r2SCAN+rVV10 gives Ag1 Sb2 Ta1 Te6 (P-1, #2) a volume of 30 A^3/atom.
r2SCAN+U predicts that O6 Sn2 V1 Zn1 (R3, #146) has a formation enthalpy of -1.9 eV/atom.
r²SCAN gives Hf4PtSi5 (C2/m) a formation enthalpy of -0.7 eV/atom.
DD-r2SCANH predicts that beryllium oxide (Fdd2, #43) has an Eg^dir − Eg (DD-r2SCANH) of 0.02 eV.
PBEsol gives a Co2 Rh1(103) slab (Pnma, #62) a γ_surf of 2.7 J/m2.
r²SCAN predicts that Al7 Cr4 Nb1 (P4/mmm, #123) has a maximum local moment m_max of 3.10 Bohr magnetons, a saturation magnetization of 0.00 T, an abs((N_↑ − N_↓)/(N_↑ + N_↓)) at EF of 0.00 % and a FM stabilisation energy against the most favourable competing order of -168 meV per magnetic atom.
r²SCAN predicts that ordered GaAs0.75P0.25 (I-42m, #121) has a formation enthalpy of -0.5 eV/atom.
As measured, MgTa2O6 (P42/mnm) has a band gap of 4.28 eV (absorption edge in optical transmission). r²SCAN predicts that magnesium tantalate (C2/m, #12) (no spin) has a computed electronic band gap of 2.7 eV.
Experiment gives LaVO4 (P21/c) a volume of 13.90 Å³/atom (293 K, diffraction). r²SCAN gives lanthanum vanadate (P6_222, #180) a volume of 18 A^3/atom.
r²SCAN predicts that S4 Si1 V2 (Fd-3m, #227) has a density of 3.48 g cm⁻³, an energy relative to competing phases of 67 meV per atom and a cohesion energy of 4.72 eV/atom.
r2SCAN+rVV10 predicts that O2 P2 Te1 (Cmce, #64) has a volume of 20 A^3/atom.
r²SCAN predicts that Ir5 Mn7 (Pmmm, #47) has a total magnetic moment per atom of 0.3 μB/atom.